Computed values

HSE06 run on (100) tetragonal Hf₃Si₂ surface (space group No. 127), 7.0 Å thick layer (remark: doubtful: it includes the strain energy of another functional's geometry) finished: surface energy σ = 2.52 J m⁻²
r2SCAN run on Cd5ZnS4Te2 (space group P3m1), neutral S vacancy (site 3 of 4), 36-atom cell, from the pure elements finished: formation energy = 3.49 eV
r2SCAN run on In10N2AsP5Sb2 (space group Pm) finished: near-Fermi-level density of states (DOS, window half-width ≈ 0.4 eV) = 0.078 states/eV per atom
r2SCAN run on tetragonal Ga₂AsBi (space group No. 122) finished: cell length a = 6.019 Å, c-axis length = 11.92 Å, density = 6.512 g/cm³, mean nearest-neighbour distance = 2.543 Å, shortest interatomic contact = 2.482 Å
HSE06 run on (112̄0) trigonal LaHfSbO₆ surface (space group No. 149), 5.4 Å thick layer finished: surface energy σ = 1.18 J m⁻²
HISS run on Rh4InSn6 (space group I-42m), (001) surface, 4.8 Å film (remark: doubtful: it includes the strain energy of another functional's geometry) finished: surface energy σ = 1.21 J m⁻²
OFR2 run on MnN (space group I4/m), (110) surface, 15.8 Å film (remark: doubtful: it includes the strain energy of another functional's geometry) finished: surface energy σ = 0.98 J m⁻²
HSE06 run on (100) monoclinic Ba₂OHI surface (space group No. 12), 12.2 Å thick layer finished: theoretical minimum direct band gap = 4.098 eV
PBEsol run on CeCuOS (space group P4/nmm), neutral S interstitial, 32-atom cell, from the pure elements finished: formation energy = 1.31 eV
SG4 run on monoclinic Hf₄CoBi₂ (space group No. 15), Ir substitutional on Co (Ir_Co), sublattice concentration 1/4 finished: near-Fermi-level density of states (DOS, window half-width ≈ 0.4 eV) = 0.761 states/eV per atom
r2SCAN run on rhombohedral Mg₂LaAu₄Zn (space group No. 166) finished: near-Fermi-level density of states (DOS, window half-width ≈ 0.2 eV) = 0.458 states/eV per atom
HSE06 run on (010) monoclinic AuSn₄Sb surface (space group No. 15), 8.7 Å thick layer finished: theoretical band-gap energy = 0.00 eV
HSE06 run on (110) tetragonal ZrTiPd₂ surface (space group No. 123), 13.0 Å thick layer (remark: doubtful: it includes the strain energy of another functional's geometry) finished: surface energy σ = 1.59 J m⁻²
r²SCAN+rVV10 run on SrPdTe (space group I41md), (110) surface, 9.4 Å film finished: theoretical band-gap energy = 0.71 eV
r²SCAN+D3(BJ) run on trigonal strontium zinc oxide (space group No. 152) finished: CBM effective mass = 0.38 m_0
rVV10 run on hexagonal titanium ditelluride (space group No. 186), 2D sheet, 3-layer-thick film finished: work function = 5.05 eV [experiment: TiTe2 (1T-CdI2 type, P-3m1): work function = 5.5 eV ((001) face, very-low-energy electron diffraction)]
vdW-DF-C09 run on monoclinic TiAl₆ (space group No. 12), neutral missing Al atom (V_Al) (next to 12 Al), Ti-rich environment, 56 atoms per supercell (remark: doubtful: it includes the strain energy of another functional's geometry) finished: formation energy = 0.69 eV
r²SCAN+rVV10 run on rhombohedral Pd₃Ni₃In₁₄ (space group No. 160), Co substitutional on Ni (Co_Ni), sublattice concentration 1/6 finished: near-Fermi-level density of states (DOS, window half-width ≈ 0.4 eV) = 0.296 states/eV per atom
r2SCAN run on monoclinic Ag₂Pt₂AlGa (space group No. 6) finished: E_form = -0.42 eV/atom
HSE06 run on chalcopyrite magnesium silicon phosphide, Sn substitutional on Mg (Sn_Mg), sublattice concentration 1/10 (remark: doubtful: it includes the strain energy of another functional's geometry) finished: energy of substitution = 3.08 eV
HSE06 run on orthorhombic Cd₂HgS₂Se (space group No. 36) finished: E_form = -0.61 eV/atom
PBEsol run on CeRuSiH (space group P4/nmm), (100) surface, 8.3 Å film finished: total magnetic moment per atom = 0.09 μ_B/atom
PBEsol run on (110) monoclinic Rh₂CoSe₆ surface (space group No. 12), 7.2 Å thick layer finished: mean nearest-neighbour distance = 2.329 Å, slab thickness between the outermost nuclei = 6.443 Å, shortest interatomic contact = 2.259 Å
PET-OMat-S (machine-learned potential) run on (101̄0) hexagonal Ta₂CoAl₃ surface (space group No. 194), 8.8 Å thick layer finished: surface energy σ = 1.91 J m⁻²